Calculated properties

Crystal; Symmetry; Case; observed; Theory; Remark; Result
KLaTiO4; P4/nmm; (100) surface, 5.7 Å film; -; PBEsol; -; "mean distance to the nearest neighbour 2.085 Å; distance between the film's outermost nuclei 4.138 Å; shortest distance between two atoms 1.711 Å"
lead(II) sulfite; P2_1/m; (010) slab, 10.6-Å-thick slab; -; r2SCAN; -; electron affinity 2.82 eV
HfZrS2Se2; Cm; freestanding sheet, 3-layer; -; HSE06@PBE; doubtful; electron affinity 4.86 eV
PtNiZn2; -; (110) film, about 9 Å thick ({101} on the underlying tetragonal axes); -; LDA; -; density of states within about 0.2 eV of the Fermi level 0.391 states/eV per atom
ordered In0.75Al0.25N; P3m1; neutral Vac_In (site 1 of 3), 32-atom simulation cell; -; PBE; -; net spin moment of the cell 2.937 μB
Zn4Se2STe; Pm; -; -; r²SCAN+D3(BJ); -; "transverse speed of sound in a polycrystal 2.401 km/s; elastic Debye temperature 281.9 K"
corundum-type indium sesquioxide; R-3c; -; volume = 12.61 Å³/atom (diffraction); r2SCAN; -; volume 12.8 Å³ per atom
ScAgSn; P31m; neutral Vac_Sc, 27-atom simulation cell; -; r2SCAN; -; "mean outward shift of the defect site's first shell of neighbours -0.019 Å; largest shift of a host atom 0.230 Å"
ordered In0.5Ga0.5Te; P6_3mc; freestanding sheet, 1 monolayer; -; r²SCAN+rVV10; -; theoretical smallest direct gap 1.753 eV
PdAl2; Fm-3m; (111) slab, 13.7-Å-thick slab; -; PBE; -; "mean distance to the nearest neighbour 2.541 Å; distance between the film's outermost nuclei 11.49 Å; shortest distance between two atoms 2.497 Å"
W2Mo; Fmmm; (001) slab, 20.0-Å-thick slab; -; EAM (force field); -; surface energy 2.68 J/m²
Ti2O3; R-3c; -; -; r2SCAN; doubtful; density of states within about 0.2 eV of the Fermi level 0.272 states/eV per atom
rocksalt tin(II) selenide; Fm-3m; -; volume = 27.27 Å³/atom (diffraction); PET-MAD-S 1.6 (machine-learned potential); -; volume 27.4 Å³ per atom
ordered Hf0.5Ti0.5C; R-3m; B_C, sublattice concentration 1/14; -; AM05; doubtful: it includes the strain energy of another functional's geometry; substitution energy 1.06 eV
HfSiC2; R3m; (11-20) slab, 11.5-Å-thick slab; -; HSE06@PBE; -; theoretical band gap 1.20 eV
TaWMo; I4mm; Ti substituting for Ta, 1 in 9; -; r²SCAN+SOC; -; density of states within about 0.4 eV of the Fermi level 0.444 states/eV per atom